Calculated properties

NbTaMo2 (Fm-3m), -3% biaxial strain in the (001) plane by PBEsol -> calculated band gap 0.00 eV
NaCrSe2 (C2/m) by PBEsol (remark: not the ground state) -> calculated band gap 0.63 eV
hexagonal NbReS2Se2 (No. 187), (0001) in-plane biaxial strain of +1.5% by optB88-vdW -> calculated band gap 0.00 eV
trigonal LiAgCl2 (No. 156) by PBE0 -> calculated band gap 4.07 eV
trigonal RuCoPtSi6 (No. 156), keeping the RuCoNiSi6 lattice by PBE -> calculated band gap 0.00 eV
tetragonal MnFePdNi (No. 99), +2.25% [100]/[001] shear strain by PBEsol -> calculated band gap 0.00 eV
Ge7Si5 (Cm), +3% shear strain between [001] and [010] by LDA (remark: doubtful: the gap is so narrow that the bands may be crossed or inverted) -> calculated band gap 0.06 eV
Te-I by PBE+D3 (remark: doubtful: the gap is so narrow that the bands may be crossed or inverted) -> calculated band gap 0.12 eV; vs measured: band gap 0.33 eV (0 K)
hexagonal FeTe (No. 194) by PBE (remark: not the ground state) -> calculated band gap 0.00 eV
orthorhombic Hf4C3N (No. 65), uniaxial [100] strain of -1.5% by PBE -> calculated band gap 0.00 eV
Y2Te2S, 2D form, keeping the Bi2Te2S lattice by HSE06 -> calculated band gap 1.63 eV
monoclinic Pb2P2S7 (No. 5), uniaxial [001] strain of +1% by HSE06@PBE -> calculated band gap 2.39 eV
monoclinic Ga3TeSe2 (No. 8) by LDA -> calculated band gap 0.36 eV
SnSiO4 (Cmmm) by rev-vdW-DF2 -> calculated band gap 1.86 eV
SiO2 (P6422), +0.75% uniaxial strain along [1-100] by PBEsol -> calculated band gap 5.52 eV; vs measured: unstrained SiO2 (phase not stated): band gap 9.0 eV (300 K)
tetragonal YTaO4 (No. 115) by GW (G0W0 from PBE) -> calculated band gap 3.62 eV; vs measured: YTaO4 (phase not stated): optical gap 5.1 eV (absorbance spectrum)
trigonal LaScO3 (No. 156) by HSE06 -> calculated band gap 5.03 eV; vs measured: LaScO3 (Pnma): band gap 6.0 eV (onset of optical conductivity)
Bi2Te2Se, 2D form, keeping the Bi2Te2S lattice by PBE+D3 -> calculated band gap 1.05 eV
monoclinic In2AlBN4 (No. 6) by r2SCAN -> calculated band gap 1.05 eV
trigonal IrCuSbAs (No. 156) by WC -> calculated band gap 0.00 eV
triclinic SnSiGe2O8 (No. 2) by MS2 -> calculated band gap 2.22 eV
trigonal TiNb3Al2C2 (No. 164), (0001) in-plane biaxial strain of +1% by PBE -> calculated band gap 0.00 eV
fluorite CaF2, (001) in-plane biaxial strain of +1.2% by PBEsol -> calculated band gap 7.06 eV; vs measured: unstrained CaF2 (fluorite, Fm-3m): band gap 12.2 eV (low temperature)
triclinic CaGe2O5, uniaxial [010] strain of +3% by PBEsol -> calculated band gap 2.25 eV